Calculations on V2Co (Fmmm) with r²SCAN+rVV10 yield an average volume per atom of 12 Å3/atom.
With LDA, we obtain for ZnAgCu2 (Pm, #6) an average volume per atom of 13 Å3/atom.
With r²SCAN, we obtain for GaYH6 (R-3m, #166) (+2% biaxial strain in the (0001) plane) an average volume per atom of 9 Å3/atom.
Calculations on Hg2Be2STe3 (Pmm2, #25) (-3% biaxial strain in the (001) plane) with PET-OMAD-S+D3(BJ) (machine-learned potential) yield an average volume per atom of 24 Å3/atom.
Measurements on SnV3 (Pm-3n) find a volume of 14.99 Å³/atom (diffraction). Calculations on A15 SnV3 with AM05 yield an average volume per atom of 15 Å3/atom.
Calculations on LaRuZnB2 (I-4m2) with PET-OMat-S (machine-learned potential) yield an average volume per atom of 15 Å3/atom.
In the lab, ZnV2O6 (C2) shows a volume of 11.07 Å³/atom (diffraction). With OFR2, we obtain for zinc metavanadate (ZnV2O6) (Amm2, #38) an average volume per atom of 15 Å3/atom.
Calculations on Bi3Sr6IBr2 (C2/m, #12) (+4.5% biaxial strain in the (001) plane) with HSE06 yield an average volume per atom of 41 Å3/atom.
Calculations on Al6Rh4ReMn (I4/mmm, #139) with r²SCAN yield an average volume per atom of 13 Å3/atom.
With r²SCAN, we obtain for TaAgCs2Se4 (Fddd, #70) an average volume per atom of 36 Å3/atom.
Calculations on HfZrSnC (P-3m1) with r²SCAN yield an average volume per atom of 18 Å3/atom.
With r²SCAN, we obtain for TiTa2B6 (P6/mmm, #191) an average volume per atom of 9 Å3/atom.
With PBEsol, we obtain for MgScAu2Si2 (P-6m2) an average volume per atom of 17 Å3/atom.
Calculations on CuNiZn (Imma, #74) with PBEsol yield an average volume per atom of 12 Å3/atom.
With PET-OMat-S+D3(BJ) (machine-learned potential), we obtain for KHgInBr6 (P312) an average volume per atom of 34 Å3/atom.
With r²SCAN, we obtain for Al3BP3As (Pmm2, #25) (+1% biaxial strain in the (001) plane) an average volume per atom of 19 Å3/atom.
With HSE06, we obtain for Rh3IrCr4 (I4/mmm, #139) an average volume per atom of 12 Å3/atom.
Calculations on AuPtRhHf (Pmmm, #47) with LDA yield an average volume per atom of 16 Å3/atom.
Calculations on ordered CdSe0.5Te0.5 (R-3m, #166) with PBEsol yield an average volume per atom of 25 Å3/atom.
Calculations on ordered ScP0.25Sb0.75 (Cmmm, #65) with HSE06 yield an average volume per atom of 24 Å3/atom.
With HSE06, we obtain for Zr3MoRu2 (P4/mmm) an average volume per atom of 17 Å3/atom.
With optB86b-vdW, we obtain for gallium ferrite (FeGaO3) (P63/mmc, #194) (remark: not the ground state) an average volume per atom of 11 Å3/atom.
With rev-vdW-DF2, we obtain for NbTaTi2Ge4As4 (I4mm, #107) an average volume per atom of 17 Å3/atom.
Calculations on ordered In2.5Ga0.5S4 (I-4, #82) (at 2 GPa) with HSE06 yield an average volume per atom of 22 Å3/atom.